Calculated properties

compound, space group, case, functional, remark, result, measured
MgO (magnesia), "Fm-3m, cubic", -, HSE06@PBE, -, calculated band gap 6.89 eV, band gap 7.8 eV (direct)
O4SiSn, "P21, monoclinic", uniaxial strain ∥ [100]: +1.2%, DFT-PBEsol, -, hole effective mass (harmonic mean over directions) 4.510 m_0; energy relative to the unstrained structure 0.019 meV per atom; uniaxial tensile stress (negative in compression) 0.331 GPa, -
TiO2 (titania), "P42/nmc, tetragonal", -, hybrid DFT (HSE06), -, calculated band gap 4.03 eV, TiO2 (phase not stated): band gap 3.0 eV (bulk)
SnSi2CGe2, Imm2, -, vdW-DF-cx, -, N(E) within ~0.2 eV of EF 0.240 states/eV per atom, -
GaInN6Sc4, "Cm, monoclinic", -, TPSS, doubtful: it includes the strain energy of another functional's geometry, ΔEf -1.27 eV/atom, -
Cd4SSeTe2, P3m1, -, DFT-PBE, doubtful: the gap is so narrow that the bands may be crossed or inverted, "calculated direct gap Eg,dir 0.081 eV", -
Al4AsSb3, "P-4m2, tetragonal", -, PET-MAD-S 1.6 (machine-learned potential), -, compression modulus 54 GPa, -
K2SnBr6 (potassium hexabromostannate), "Fm-3m, cubic", at 2 gigapascals, DFT-PBE, -, average volume per atom 31.3 Å³/atom, -
CuGaSTe, "Pm, monoclinic", -, DFT-PBE, -, calculated band gap 0.00 eV, -
AlB3N4, "Imm2, orthorhombic", at 2 gigapascals, PBE+D3(BJ), -, a-axis length 2.634 angstrom; b lattice parameter 12.09 angstrom; unit cell dimension c 4.700 angstrom; D_calc 2.562 g/cc; average nearest-neighbor distance 1.497 angstrom; d_min(Al–first shell) 1.658 angstrom, -
NbSe2 (niobium diselenide), -, ultrathin sheet, DFT-PBE, -, E_vac − EF 4.93 eV, -
PtNi3Ge4, Pm, -, DFT-PBEsol, -, N(E) within ~0.2 eV of EF 0.316 states/eV per atom, -
CoMo, "P4/mmm, tetragonal", -, DFT (r2SCAN), doubtful, N(E) within ~0.2 eV of EF 0.553 states/eV per atom, -
rhombohedral dichromium triselenide, "R-3, rhombohedral", +2.4% biaxial strain parallel to (0001), optB86b-vdW, -, largest local spin magnetic moment μ_spin 3.025 μ_B, "unstrained Cr2Se3 (R-3): ordered moment 2.6 μB (for Cr, 6.5 K, quoted from the magnetic structure study of Adachi et al.)"
fluorite-type Al2Cu, -, initial space group: Fm-3m, DFT (LDA), -, calculated band gap 0.00 eV, "Al2Cu (Al2Cu type, I4/mcm): band gap 0 eV (a metal, no gap)"
AlGa3N4, "P3m1, trigonal", "uniaxial ε_[0001] = +2%, ε⊥ = 0", DFT-PBEsol, -, energy relative to the unstrained structure 4.913 meV per atom; uniaxial tensile stress (negative in compression) 7.376 GPa, -
AuC4Cs4Rh, "P-3m1, trigonal", -, PET-OMat-S (machine-learned potential), -, elastic stiffness c44 2.51 GPa, -
La2ScFeO6, P4/mmm, at 3 GPa, DFT-PBE, -, average volume per atom 12.3 Å³/atom, -
LiMnNbO4, "P4322, tetragonal", -, DFT-PBEsol, not the ground state, D_calc 4.600 g/cc; average nearest-neighbor distance 1.927 angstrom; a-axis length 6.066 angstrom; unit cell dimension c 8.585 angstrom; average of the 6 shortest interatomic distances from the Mn site 2.127 angstrom, "a = 6.186, c = 8.531 Å (powder, X-ray diffraction)"
β-gallium(III) nitride, -, -, vdW-DF-cx, doubtful: it includes the strain energy of another functional's geometry, energy relative to the P63mc phase -251.9 meV per atom, -
C5Si4Sn, "P3m1, trigonal", -, DFT-PBE, -, elastic stiffness c13 55.47 GPa; elastic stiffness c33 476.4 GPa; elastic stiffness c44 124.4 GPa; Hill-averaged Poisson ratio 0.186; empirically estimated Vickers hardness 22.59 GPa; polycrystalline longitudinal sound velocity 9.665 km s⁻¹, -
As2CPbSe5, "P3m1, trigonal", -, rev-vdW-DF2, -, ΔEf 0.34 eV/atom, -
GeHfO8SiSn, "I-4m2, tetragonal", -, SevenNet-0 (machine-learned potential), -, "elastic stiffness c44 72.93 GPa; Hill-averaged Poisson ratio 0.312; polycrystalline longitudinal sound velocity 6.946 km s⁻¹; speed of sound (shear waves, polycrystal) 3.628 km s⁻¹; Debye temperature derived from elastic moduli 535.3 K", -
NbO5V, "Pm, monoclinic", -, DFT (r2SCAN), -, calculated band gap 1.21 eV, -